Formula & Space group & System & experiment & Method & Remark & Result \\
\hline
2H-aluminum monophosphide(11$\bar{2}$0) surface & - & 15.4 Å film & - & revTPSS & - & ionization potential (IP) 5.71 eV \\
monoclinic Sc$_{2}$TaBC & C2 & - & - & MS-B86bl & doubtful: it includes the strain energy of another functional's geometry & E$_{form}$ -0.41 eV atom⁻¹ \\
monoclinic Pb$_{3}$SnS$_{4}$(010) surface & P2$_{1}$/m & 10.3 Å film & - & r²SCAN+rVV10 & - & ionization potential (IP) 4.48 eV \\
rhombohedral Pb$_{2}$AsI & R3m & - & - & MVS & - & DOS within ~0.4 eV of E$_{F}$ 0.064 states/eV per atom \\
ZrTiSe$_{2}$Te$_{2}$ & - & isolated sheet & - & HSE12 & - & conduction band minimum below the vacuum level 4.95 eV \\
orthorhombic Cs$_{4}$Ca$_{2}$Cl$_{4}$I$_{3}$Br & Amm2 & - & - & AM05 & doubtful: it includes the strain energy of another functional's geometry & E$_{form}$ -2.27 eV atom⁻¹ \\
orthorhombic In$_{3}$Ag$_{5}$ & Amm2 & - & - & HSE & - & computed E$_{gap}$ 0.00 eV \\
orthorhombic Ca$_{2}$Pb$_{4}$Te$_{2}$Se$_{3}$S & Pmmm & - & - & DFT-LDA & - & harmonic average of the effective mass of holes over crystal directions 0.150 m_0 \\
cubic Y$_{3}$ScO & Pm$\bar{3}$m & neutral interstitial scandium (Sc$_\text{i}$), 35-atom cell & - & r²SCAN-L & - & DOS within ~0.4 eV of E$_{F}$ 1.125 states/eV per atom \\
RbK2Nb3O9 & P3m1 & - & - & GGA-PBEsol & - & polycrystalline shear wave velocity 2.876 km/s; elastic Debye temperature θ$_{D}$ 409.0 K \\
RbAuS2O8 & P-1 & neutral Au interstitial, 36-atom cell & - & PBEsol+SOC & - & total spin magnetic moment of the cell 0.968 Bohr magnetons; maximum atom-resolved spin moment 0.462 Bohr magnetons; maximum absolute local orbital moment 0.134 Bohr magnetons \\
orthorhombic iron disilicide & - & manganese on the iron site (Mn$_\text{Fe}$) (site 1 of 2), 1 in 8 & - & GGA-PBEsol & - & a-axis length 9.786 Å; unit-cell parameter b 7.724 Å; cell parameter along the c axis 7.766 Å; average of the 8 shortest interatomic distances from the doping site 2.359 Å; per-atom volume change ΔV/V$_{0}$ 0.504 % \\
triclinic ordered In$_{0.5}$Ga$_{0.5}$AlBP$_{3}$ & P1 & - & - & WC & doubtful: it includes the strain energy of another functional's geometry & E$_{form}$ -0.28 eV atom⁻¹ \\
tetragonal CaRhN & P4$_{2}$/mmc & gallium on the rhodium site (Ga$_\text{Rh}$), 1 in 8 & - & r²SCAN+SOC & - & DOS within ~0.4 eV of E$_{F}$ 0.412 states/eV per atom \\
tetragonal Cs$_{2}$SnCl$_{2}$At$_{2}$(100) surface & I4/mmm & 13.9 Å film & - & HSEsol & - & conduction band minimum below the vacuum level 2.75 eV \\
BaCaZn & - & (100) thin film, about 14 Å thick (on the ordered crystal's own axes), with Mg for the outermost Ca & - & DFT-LDA & - & electron work function 1.78 eV \\
V2W3N5 & Cm & neutral O interstitial, 30-atom cell & - & r²SCAN & - & DOS within ~0.4 eV of E$_{F}$ 0.443 states/eV per atom \\
AlB2-type BaGa$_{2}$ & - & - & - & r²SCAN+rVV10 & - & E$_{form}$ -0.58 eV atom⁻¹ \\
TlAuI6 & C2/m & - & - & r²SCAN & - & E$_{form}$ -0.39 eV atom⁻¹ \\
tetragonal BaAg$_{2}$Zn$_{2}$ & I4/mmm & lithium on the zinc site (Li$_\text{Zn}$), 1 in 10 & - & r²SCAN & - & DOS within ~0.4 eV of E$_{F}$ 0.475 states/eV per atom \\
InGaSTe & P-6m2 & Sb substituting for Te, 1 in 8 & - & r²SCAN+D3(BJ) & - & a-axis length 3.917 Å; cell parameter along the c axis 16.92 Å; average of the 3 shortest interatomic distances from the doping site 2.814 Å; per-atom volume change ΔV/V$_{0}$ -0.735 % \\
cubic MgRh$_{2}$Si(110) surface & Fm$\bar{3}$m & 4.2 Å film & - & r²SCAN+D3(BJ) & - & electron work function 4.24 eV \\
monoclinic KNaTl$_{2}$Br$_{4}$ & P2/m & - & - & r²SCAN & - & a-axis length 7.891 Å; unit-cell parameter b 4.547 Å; cell parameter along the c axis 8.069 Å \\
Ba4PtP & - & (001) film, about 10 Å thick (on the ordered crystal's own axes), with Au for the outermost Pt & - & optB88-vdW & - & DOS within ~0.2 eV of E$_{F}$ 0.970 states/eV per atom \\
tetragonal LaIrCoSi$_{2}$ & I$\bar{4}$m2 & neutral antisite silicon on the cobalt sublattice (Si$_\text{Co}$), 25-atom cell & - & r²SCAN-L & - & DOS within ~0.4 eV of E$_{F}$ 0.536 states/eV per atom \\
tetragonal Y$_{2}$Ni$_{3}$TiGe$_{4}$ & P$\bar{4}$m2 & palladium on the nickel site (Pd$_\text{Ni}$) (8-fold site), 1 in 12 & - & GGA-PBEsol & - & DOS within ~0.4 eV of E$_{F}$ 0.508 states/eV per atom \\
wurtz-stannite Ag$_{2}$HgGeS$_{4}$ & - & - & a = 8.025, b = 6.868, c = 6.596 Å (on the paper's own axes); Ag2HgGeS4 (orthorhombic): density = 5.629 g/cm³ (X-ray density) & HSE & - & volumetric mass density 5.490 g/cm3; mean nearest-neighbour distance 2.344 Å; a-axis length 7.838 Å; unit-cell parameter b 7.136 Å; cell parameter along the c axis 6.675 Å; Ge–neighbour distance averaged over the 4 closest atoms 2.227 Å \\
hexagonal tricopper phosphide & - & neutral vacant copper site (Va$_\text{Cu}$) (site 4 of 4), 24-atom cell, P-rich & - & PET-OMat-S (machine-learned potential) & - & formation energy -0.09 eV \\
monoclinic Hf$_{2}$Sn$_{3}$Se$_{10}$ & C2/m & isolated sheet, 1 layer & - & SG4 & - & electron work function 5.81 eV \\
Ni2ZrGe2 & I4/mmm & Al substituting for Ge, 1 in 10 & - & GGA-PBEsol & - & DOS within ~0.4 eV of E$_{F}$ 0.680 states/eV per atom \\
tetragonal Sr$_{2}$Au$_{3}$Zn$_{4}$Sn & P$\bar{4}$m2 & neutral vacant zinc site (Va$_\text{Zn}$) (site 2 of 3), 30-atom cell & - & r²SCAN+D3(BJ)+SOC & - & DOS within ~0.4 eV of E$_{F}$ 0.394 states/eV per atom \\
orthorhombic Fe$_{4}$Co$_{3}$PtNi$_{2}$ & Amm2 & neutral vacant platinum site (Va$_\text{Pt}$), 50-atom cell, from the pure elements & - & MACE-MPA-0 (machine-learned potential) & - & formation energy 2.21 eV \\